Simulation summary

compound & symmetry & system & method & remark & atomic volume [Å3/atom] & experiment \\
\hline
WY6S12 & No. 148 & biaxially strained by -1.6% in the (0001) plane & r2SCAN & - & 22.9 & - \\
ZrSnPtTe6 & Cm & - & MACE-MPA-0 (machine-learned potential) & - & 32.3 & - \\
SnCdTlKSe4 & No. 23 & - & PET-OMat-S (machine-learned potential) & - & 30.0 & - \\
Pt2Au3 & R-3m & at 4 GPa & rMS-RPBEl & - & 15.9 & - \\
sodium bifluoride & No. 166 & - & PBEsol & - & 12.1 & volume = 11.98 Å³/atom (diffraction) \\
CdAsP & No. 5 & external pressure of 0.5 GPa & PET-OMAD-S (machine-learned potential) & - & 20.3 & - \\
C18H10Cl2O2S2 & No. 2 & external pressure of 4 GPa & HSE06+D3 & - & 9.5 & C18H10Cl2O2S2 (P-1) at ambient pressure: volume = 11.20 Å³/atom (130 K, diffraction) \\
SiCP2 & No. 1 & - & PET-OMat-S (machine-learned potential) & - & 16.0 & - \\
barium indate & No. 46 & uniaxial strain ε = -2% along [010] & r2SCAN & - & 17.0 & unstrained Ba2In2O5 (Ima2): volume = 16.97 Å³/atom (diffraction) \\
AlZnBa2 & No. 44 & biaxially strained by -1.5% in the (100) plane & HSE06 & - & 32.5 & - \\
SnGa4Sb2Te & No. 42 & biaxially strained by +2.4% in the (001) plane & HSE06 & - & 30.3 & - \\
C18H10Cl2 & P-1 & - & r2SCAN+D3(BJ) & doubtful: the cell isn't fully relaxed & 10.3 & volume = 10.80 Å³/atom (293 K, diffraction) \\
Zn3HgS4 & No. 38 & ordered, space group Ima2 & Stillinger-Weber (force field) & - & 21.2 & - \\
Ru2PdNi3GeSi2 & Ama2 & - & PET-OMat-S (machine-learned potential) & - & 12.7 & - \\
Ni2CoV2Si4 & No. 156 & - & vdW-DF-cx & - & 13.3 & - \\
Co2Sn & P63/mmc & - & r2SCAN & - & 13.8 & volume = 12.62 Å³/atom (diffraction) \\